With HSE06, we obtain for orthorhombic NbO(PO4) (Pnma) a theoretical least direct gap of 3.76 eV.
With HSE06, we obtain for Ba₄Sr₁₂LaAsS₁₆ (P-1) a theoretical least direct gap of 1.66 eV.
Calculations on Cu₂ReBr₆ (Pnn2) with HSE06 yield a theoretical least direct gap of 2.13 eV and a theoretical band gap with spin-orbit coupling of 2.05 eV.
With HSE06, we obtain for TlLuO₂ (R-3m) a theoretical least direct gap of 2.18 eV and a theoretical band gap with spin-orbit coupling of 1.81 eV.
With HSE06, we obtain for MgHg₃Te₄ (P-43m) a theoretical least direct gap of 0.77 eV.
With r2SCAN, we obtain for brannerite-type zinc metavanadate a theoretical least direct gap of 2.66 eV. Experimentally, it has a smallest direct gap of 2.6 eV (powder, diffuse reflectance).
Calculations on MgBeO₂ (I-42d) with r2SCAN yield a theoretical least direct gap of 5.55 eV.
Calculations on orthorhombic bismuth chromite with HSE06 yield a theoretical least direct gap of 3.55 eV, a density of 8.90 g/cm³ and an energy above competing phases of 43 meV/atom. In the lab, BiCrO3 (perovskite, C2/c) shows a density of 8.715 g/cm³ (from unit-cell volume).
With HSE06, we obtain for MgSi₄O₉ (P-1) a theoretical least direct gap of 6.97 eV, a density of 2.13 g/cm³ and an energy above competing phases of 22 meV/atom.
With HSE06, we obtain for NaSbTe2 (C2/c) a theoretical least direct gap of 0.65 eV and a theoretical band gap with spin-orbit coupling of 0.51 eV. When NaSbTe2 (alloy, Fm-3m) is measured, the band gap is 0.47 eV.
With HSE06, we obtain for K₃Ca₁₂Bi₄Se₃Br₉ (R32) a theoretical least direct gap of 2.31 eV.
With HSE06, we obtain for thallium gallium ditelluride (C2/c) a theoretical least direct gap of 1.41 eV, a density of 6.12 g/cm³ and an energy above competing phases of 12 meV/atom.